{"formula": "CoPS3", "sg": "C2/m", "experimental value": "a = 5.899, b = 10.214, c = 6.666 Å (298 K, synchrotron powder XRD, on the paper's own axes)", "xc": "rVV10", "crystallographic density Dx [g/cm³]": 3.422, "mean nearest-neighbour distance [Å]": 2.149, "cell parameter a [Å]": 5.823, "b [Å]": 10.10, "c-axis lattice parameter [Å]": 6.454, "lattice parameter β (conventional cell) [°]": 107.8}
{"formula": "Pt4CuAl10", "sg": "I4/mmm", "case": "-1.2% uniaxial strain along [110]", "xc": "SevenNet-l3i5 (machine-learned potential)", "E(ε) − E(0) [meV/atom]": 0.252, "uniaxial normal stress (compression negative) [GPa]": -0.393}
{"formula": "AsGa3InN3", "sg": "Amm2, #38", "xc": "DFT (r2SCAN)", "formation energy per atom [eV atom⁻¹]": -0.28}
{"formula": "O5TaV", "sg": "Pm, #6", "case": "external pressure of 10 GPa", "xc": "DFT (PBE)", "remark": "doubtful", "calculated direct gap Eg,dir [eV]": 1.325}